Calculated properties

Calculations on BaAs2O6 (C2/c) (+0.75% uniaxial strain along [001]) with HSE yield a longest O bond length in the first coordination shell of 1.883 Å and an average transverse strain of -0.288 %.
Calculations on Fe5Sn intermetallic (P-3m1) with PET-OMat-S (machine-learned potential) (remark: without LO-TO splitting) yield a highest Γ-point phonon frequency of 283 cm⁻¹.
With MACE-MPA-0 (machine-learned potential), we obtain for Ag3Co5 (Pmm2) a Hill shear modulus of 32.42 GPa, a Hill-averaged Young's modulus of 89.94 GPa, an isotropic Poisson ratio (VRH) of 0.387, a polycrystalline longitudinal elastic wave velocity vl of 4.335 km s⁻¹, a transverse sound velocity vt of the polycrystalline aggregate of 1.861 km s⁻¹ and a θD from elastic constants of 261.6 K.
With GGA-PBEsol, we obtain for AlCoF6 (aluminum cobalt fluoride) (R-3) (remark: doubtful: the average over energy may be far from the value at the Fermi level itself, and can even change the other way) a near-Fermi-level density of states (DOS, window half-width ≈ 0.2 eV) of 0.786 states/eV per atom.
With DFT-LDA, we obtain for Hf5MoCo4 intermetallic (P4/mmm) (+1.5% shear strain between [100] and [001]) a magnetization M of 0.12 Bohr magnetons per atom.
Calculations on Zr2Ni12Si7 (zirconium nickel silicide) (P-3) (-3.6% biaxial strain in the (11-20) plane) with r2SCAN+rVV10 yield a volume per atom of 11.7 A^3/atom.
With PET-OMAD-S (machine-learned potential), we obtain for Cu6Ga2BiSb (copper gallium bismuth antimonide) (P-6m2) a lowest zone-centre optic mode frequency (negative when imaginary) of -51.61 cm⁻¹.
With GGA-PBEsol, we obtain for Sc4SnAsTe2 (P2/m) (on the lattice of Sc4GeAsTe2) a near-Fermi-level density of states (DOS, window half-width ≈ 0.2 eV) of 0.365 states/eV per atom, a Hill shear modulus of 46.03 GPa, a Hill-averaged Young's modulus of 117.7 GPa, an isotropic Poisson ratio (VRH) of 0.278, a polycrystalline longitudinal elastic wave velocity vl of 5.054 km s⁻¹ and a transverse sound velocity vt of the polycrystalline aggregate of 2.801 km s⁻¹.
With r²SCAN, we obtain for CaAs (calcium arsenide) (P-62m) (-1% uniaxial strain along [0001]) a unit cell dimension a of 7.884 Å, a lattice constant c of 5.867 Å, a crystal density of 3.628 g cm⁻³, a mean nearest-neighbour distance of 2.770 Å, a shortest As–neighbor distance in the first coordination shell of 2.497 Å and a longest As bond length in the first coordination shell of 2.550 Å. Experiment gives unstrained CaAs (P-62m) a = 7.858, c = 5.921 Å (diffraction).
Calculations on WS2 (P-6m2) with rev-vdW-DF2 yield a volume per atom of 18.5 A^3/atom. When WS2 (R3m) is measured, the volume is 17.74 Å³/atom (diffraction).
Calculations on cubic SrTiO3 (Pm-3m) (-2.4% biaxial strain in the (111) plane) with DD-r2SCANH yield a theoretical electronic band gap of 3.77 eV. Experimentally, unstrained SrTiO3 (Pm-3m) has a band gap of 3.2 eV (bulk).
With PET-OMat-S (machine-learned potential), we obtain for ordered Ta0.5Nb0.5Au4Ag (P4/mmm) (+1.5% uniaxial strain along [001]) a volume per atom of 17.9 A^3/atom.
With PET-OMat-S (machine-learned potential), we obtain for Mo2SnB (molybdenum tin boride) (R3m) an elastic modulus C44 of 88.94 GPa, an isotropic Poisson ratio (VRH) of 0.293, a polycrystalline longitudinal elastic wave velocity vl of 5.470 km s⁻¹, a transverse sound velocity vt of the polycrystalline aggregate of 2.961 km s⁻¹ and a θD from elastic constants of 397.4 K.
With GGA-PBEsol, we obtain for UCo6Ge6 (uranium cobalt germanide) (P6/mmm) (+2.4% uniaxial strain along [11-20]) a unit cell dimension a of 5.029 Å, a lattice constant c of 7.775 Å, a crystal density of 9.868 g cm⁻³, a mean nearest-neighbour distance of 2.437 Å, a shortest Co–neighbor distance in the first coordination shell of 2.412 Å and a longest Co bond length in the first coordination shell of 2.677 Å.
Calculations on BiSeO (I4/mmm) with HSE (remark: doubtful: it includes the strain energy of another functional's geometry) yield an E_f of -0.75 eV per atom.
Calculations on Nb2SN (P63/mmc) with GGA-PBEsol yield a crystal density of 7.298 g cm⁻³, a mean nearest-neighbour distance of 2.275 Å, a unit cell dimension a of 3.278 Å, a lattice constant c of 11.34 Å and a mean distance between the nitrogen site and the 6 closest atoms of 2.167 Å.
With r²SCAN, we obtain for ordered Sr2Ag2As0.5P0.5Bi (P3m1) a unit cell dimension a of 4.710 Å, a lattice constant c of 17.06 Å, a crystal density of 6.614 g cm⁻³ and a mean nearest-neighbour distance of 2.938 Å.
Calculations on HfTi2PdNi3P4 (Pm) (at 6 GPa) with r²SCAN yield a volume per atom of 13.7 A^3/atom.
Calculations on FePt3 intermetallic (I4/mmm) (-1.5% biaxial strain in the (001) plane) with r2SCAN+SOC yield a magnetization M of 1.02 Bohr magnetons per atom. As measured, unstrained FePt3 (disordered fcc, Fm-3m) has a saturation moment per atom of 1 μB (disordered by cold working, low temperature).
With r²SCAN, we obtain for Ti5Ru3 (P4/mmm) a near-Fermi-level density of states (DOS, window half-width ≈ 0.2 eV) of 0.678 states/eV per atom, a Hill shear modulus of 97.48 GPa, a Hill-averaged Young's modulus of 249.3 GPa, an elastic modulus C11 of 379.4 GPa, an elastic modulus C12 of 95.19 GPa and an elastic modulus C13 of 108.2 GPa.
With optPBE-vdW, we obtain for Co3PtCu4 intermetallic (P2/m) a magnetization M of 0.61 Bohr magnetons per atom.
With EAM (force field), we obtain for Co2AgCu intermetallic (P4mm) an elastic modulus C44 of 67.36 GPa, an isotropic Poisson ratio (VRH) of 0.351, a polycrystalline longitudinal elastic wave velocity vl of 4.602 km s⁻¹, a transverse sound velocity vt of the polycrystalline aggregate of 2.204 km s⁻¹ and a θD from elastic constants of 313.0 K.
With r2SCAN+rVV10, we obtain for Ti5Cu4Pt intermetallic (P4/mmm) a theoretical electronic band gap of 0.00 eV.
Calculations on Ir3Co4Rh intermetallic (P4mm) with GGA-PBEsol yield an E_f of 0.05 eV per atom.
With HSE, we obtain for carbon diselenide (P-3m1) (remark: doubtful: it includes the strain energy of another functional's geometry) an E_f of 1.60 eV per atom.
Calculations on AlBAs2 (R3m) with BEEF-vdW yield a volume per atom of 18.8 A^3/atom.
Calculations on YIn4 intermetallic (P21/m) with r²SCAN yield an E_f of -0.38 eV per atom.
Calculations on Pd2AuCuSn4 (P-3m1) with r²SCAN yield a volume per atom of 20.3 A^3/atom.
Calculations on Mo3PtS4Te4 (R3m) with r²SCAN yield a volume per atom of 22.8 A^3/atom.
With PBEsol+DMFT, we obtain for chromium monosulfide (P63/mmc) (-1.2% biaxial strain in the (0001) plane) a highest long-lived on-site d-electron moment in the paramagnetic (PM) phase of 2.715 μ_B and a largest instantaneous d-shell magnetic moment of 3.124 μ_B.
With GFN1-xTB (tight binding), we obtain for ordered AlAs0.8Sb0.2 (Imm2) (+1.2% biaxial strain in the (001) plane) a volume per atom of 22.5 A^3/atom.
Calculations on silver hydrogen fluoride (P63/mmc) with r²SCAN yield an electron effective mass m* of 0.57 mₑ.